First-principles data

white tin (tin) (-1.2% biaxial strain in the (100) plane) was studied in PET-OMat-S (machine-learned potential), where its mean atomic volume equals 28.1 Å^3/atom. When unstrained Sn (I41/amd) is measured, the volume is 27.06 Å³/atom (298 K, diffraction).